Computed values

We ran DFT (PBEsol) on FeCo3Ga2 (P4/mmm) and found that its cell volume per atom is 11 Å³ per atom. When cubic Mn$_4$Al$_3$Zn (No. 229) is calculated with DFT (PBEsol), the cell volume per atom is 12 Å³ per atom. We ran r2SCAN+D3(BJ) on orthorhombic Sc$_4$CP$_2$ (No. 55) and found that its cell volume per atom is 18 Å³ per atom. When SmPdZn (P-62m) is calculated with r2SCAN meta-GGA, the cell volume per atom is 21 Å³ per atom. When monoclinic Ca$_3$Y$_3$As$_2$PS$_3$ (No. 8) is calculated with r2SCAN meta-GGA, the cell volume per atom is 24 Å³ per atom. When orthorhombic La$_4$HF$_3$Cl$_8$ (No. 44) is calculated with r2SCAN+D3(BJ), the cell volume per atom is 24 Å³ per atom. When YTaO4 (P2/c) is measured, the volume is 12.25 Å³/atom (diffraction). When YTaO4 (I41md) is calculated with HSE06 hybrid DFT, the cell volume per atom is 13 Å³ per atom. We ran PET-MAD-S 1.6 (machine-learned potential) on monoclinic Pd$_{16}$AgAu (No. 12) and found that its cell volume per atom is 15 Å³ per atom. We ran MACE-MPA-0 (machine-learned potential) on monoclinic BaSr$_2$Te$_2$S (No. 15) and found that its cell volume per atom is 37 Å³ per atom. In the lab, LaCuO2 (R-3m) shows a volume of 18.10 Å³/atom (diffraction). When delafossite LaCuO$_2$ is calculated with DFT (PBEsol), the cell volume per atom is 18 Å³ per atom. When Ca6SiGeO2 (Fm-3m) is calculated with BEEF-vdW, the cell volume per atom is 21 Å³ per atom. When ScInAl (P-6m2) is calculated with DFT (PBEsol), the cell volume per atom is 20 Å³ per atom. We ran r2SCAN+D3(BJ) on monoclinic Sc$_2$BiSbTe$_6$ (No. 6) and found that its cell volume per atom is 32 Å³ per atom. We ran PET-OMat-S+D3(BJ) (machine-learned potential) on Bi4MoWO12 (Cm) and found that its cell volume per atom is 14 Å³ per atom. When hexagonal CoMg$_3$Zn$_5$ (No. 189) is calculated with DFT (PBEsol), the cell volume per atom is 15 Å³ per atom. When tetragonal RuPt$_5$ (No. 123) is calculated with DFT (PBEsol), the cell volume per atom is 15 Å³ per atom. When trigonal SrYPt$_2$P$_2$ (No. 164) is calculated with PET-OMAD-S (machine-learned potential), the cell volume per atom is 20 Å³ per atom. We ran HSE06 hybrid DFT on Cs2Li2CdHgSe4 (C222) and found that its cell volume per atom is 29 Å³ per atom. We ran SevenNet-0 (machine-learned potential) on tetragonal KAgC$_2$ (No. 131) and found that its cell volume per atom is 26 Å³ per atom. When rhombohedral SnS$_2$ (No. 166) is calculated with HSE06+D3, the cell volume per atom is 23 Å³ per atom. We ran r2SCAN+D3(BJ)-ATM on tetragonal ordered Hf$_{0.75}$Ti$_{0.25}$MoN (No. 107) and found that its cell volume per atom is 13 Å³ per atom. We ran MACE-MPA-0+D3(BJ) (machine-learned potential) on rhombohedral InSe (No. 166) and found that its cell volume per atom is 30 Å³ per atom. We ran HISS on cubic V$_4$N (No. 221) and found that its cell volume per atom is 12 Å³ per atom. We ran DFT (PBEsol) on Ti2AgAl3 (P3m1) and found that its cell volume per atom is 16 Å³ per atom. As measured, PbSnO3 (Fd-3m) has a volume of 15.39 Å³/atom (diffraction). When tetragonal PbSnO$_3$ (No. 140) is calculated with rSCAN, the cell volume per atom is 13 Å³ per atom. We ran r2SCAN meta-GGA on monoclinic Sr$_4$Ni$_3$PdSe$_8$ (No. 12) and found that its cell volume per atom is 25 Å³ per atom. When hexagonal ZrCuAl (No. 187) is calculated with r2SCAN meta-GGA, the cell volume per atom is 17 Å³ per atom. When AgInO2 (R-3m) is measured, the volume is 14.63 Å³/atom (diffraction). When delafossite AgInO$_2$ is calculated with r2SCAN meta-GGA, the cell volume per atom is 15 Å³ per atom. We ran r2SCAN meta-GGA on CaCoNi2Ga4 (R-3m) and found that its cell volume per atom is 16 Å³ per atom. We ran HSE06 hybrid DFT on Pb2SnSTe2 (P3m1) and found that its cell volume per atom is 31 Å³ per atom. We ran PET-MAD-S 1.6+D3(BJ) (machine-learned potential) on trigonal In$_3$SeF$_7$ (No. 156) and found that its cell volume per atom is 21 Å³ per atom. When orthorhombic Pd$_5$Pt$_7$Al$_4$ (No. 38) is calculated with DFT (PBEsol), the cell volume per atom is 14 Å³ per atom.